Simulation summary

| Crystal | Symmetry | Case | Functional | Remark | Result | observed |
|---|---|---|---|---|---|---|
| Ba2La2O5 | P21/c | +0.75% biaxial strain in the (001) plane | r²SCAN | - | unit-cell parameter a 7.345 Å; cell parameter along the b axis 7.210 Å; cell length c 7.056 Å; D_calc 6.383 g/cm3; average distance from each atom to its closest neighbor 2.418 Å; distance from lanthanum to the closest atom in its first coordination shell 2.261 Å | - |
| tetragonal USbTe | P4/nmm, no. 129 | - | PET-OMat-S (machine-learned potential) | - | volume 28.2 Å³ per atom | volume = 28.15 Å³/atom (diffraction) |
| NbTaW4CN5 | Pm | - | r²SCAN | - | average distance from the Ta site to its 6 nearest neighbors 2.201 Å | - |
| hexagonal MoAs | P6_3/mmc, no. 194 | - | r²SCAN | - | formation energy -0.24 eV/atom | - |
| trigonal PbZnS2O8 | P-3, no. 147 | - | PBEsol | - | bulk modulus K 47 GPa | - |
| trigonal LiRhSe2 | P-3m1, no. 164 | at 4 GPa | PBEsol | - | bulk modulus K 82 GPa | - |
| CuWO3F2 | P21/m | at 8 GPa | PBEsol | - | highest spin moment of any atom 0.681 Bohr magnetons | - |
| AuCoO2 | P63/mmc | -0.75% uniaxial strain along [0001] | HSE06 | - | volume 10.9 Å³ per atom | - |
| BaSr2Ag3O6 | C2/m | - | rSCAN | doubtful: it includes the strain energy of another functional's geometry | formation energy -1.68 eV/atom | - |
| rhombohedral CdGa4Sb4S | R3m, no. 160 | - | HSE06 | - | computed Eg 0.76 eV | - |
| tetragonal NiNb2O6 | P-42_1m, no. 113 | - | PBEsol | - | volume 11.1 Å³ per atom | NiNb2O6 (Pbcn): volume = 11.09 Å³/atom (diffraction) |
| orthorhombic LaOsAl4 | Pmma, no. 51 | - | PET-OMat-S (machine-learned potential) | - | volume 19.6 Å³ per atom | - |
| monoclinic Li2MgZrSeS3 | Pm, no. 6 | - | HSE06 | - | computed minimum direct energy gap 1.435 eV; hole effective mass (harmonic mean over directions) 0.660 m0 | - |
| Rh3CuAl4 | Pmmm | - | HSE06 | doubtful: it includes the strain energy of another functional's geometry | formation energy -1.06 eV/atom | - |
| trigonal BaYCu2Pb2 | P-3m1, no. 164 | - | r²SCAN | - | DOS within ~0.2 eV of EF 0.433 states/eV per atom | - |
| cubic Sr2FeWO6 | Fm-3m, no. 225 | treated as non-magnetic | HSE12s | - | computed Eg 2.89 eV | - |